Ti8Si5Ge3 in No. 10, V_Si^0 center (site 4 of 4), 32-atom cell, chemical potentials of the pure elements
functional: PBEsol
formation enthalpy: 2.35 eV

ferroelectric LiNbO3 in No. 161
functional: HSE06@PBE
calculated min. direct gap: 5.482 eV
experiment: smallest direct gap = 4.0 eV (single crystal, 298 K, direct transition)

hexagonal perovskite RbNiCl3
functional: PBE
highest spin magnetic moment among all atomic sites: 1.457 Bohr magnetons
experiment: ordered moment = 1.6 μB (for Ni, extrapolated to 0 K)

wurtzite SiGe(11-20) surface, H-terminated 7.8 Å slab
functional: r2SCAN
CBM depth below vacuum: 2.93 eV

TiO2 in P6222
functional: r2SCAN
calculated bandgap: 3.87 eV
experiment: TiO2 (phase not stated): band gap = 3.2 eV

Pt4NiSi5 in No. 156
functional: PBE
cell parameter a: 3.784 angstrom
lattice parameter c: 12.91 angstrom

Na2PdC2 in No. 164, B_C center, 1-in-12 replacement
functional: PBE0
remark: doubtful
calculated widest band gap in the vicinity of the Fermi level: 0.832 eV
total magnetic moment per cell: 1 Bohr magnetons
highest spin magnetic moment among all atomic sites: 0.267 Bohr magnetons
experiment: undoped Na2PdC2 (P-3m1): smallest direct gap = 2.09 eV (powder, diffuse reflectance)

LiNbO3-type ZnGeO3 in R3c, (11-20) surface, 5.1 Å film
functional: PBE+D3
ionization potential (IP): 6.78 eV

Ag2ZnO4 in I41/amd, B substituting for Zn, 1 in 4
functional: PBE
remark: doubtful
total magnetic moment per cell: 0.000 Bohr magnetons
highest spin magnetic moment among all atomic sites: 0.000 Bohr magnetons

rock-salt PbSe(001) surface, thickness t = 18.3 Å
functional: PW91
remark: doubtful: it includes the strain energy of another functional's geometry
surface energy: 0.17 J/m2

MgCd2Zn3O6 in C2
functional: HSE06
calculated bandgap: 2.05 eV

In3NPAs in No. 156
functional: r²SCAN+D3(BJ)-ATM
N(E) within ~0.4 eV of E_F: 0.084 states/eV per atom

BaCd2P2(11-20) surface in No. 164, thickness t = 4.5 Å
functional: PBE
calculated bandgap: 1.06 eV
experiment: bulk BaCd2P2 (P-3m1): band gap = 1.46 eV (powder, photoluminescence)

Zr4CN3 in Pm-3m
functional: r2SCAN
V/N: 12.3 Å³/atom

Hf2TiVO8 in No. 6, F_O center (site 3 of 8), 1-in-16 replacement
functional: WC
remark: doubtful: it includes the strain energy of another functional's geometry
substitution energy: 0.13 eV

HfWO4 in No. 4
functional: PBEsol
remark: without LO-TO splitting
ω_max(Γ): 757 1/cm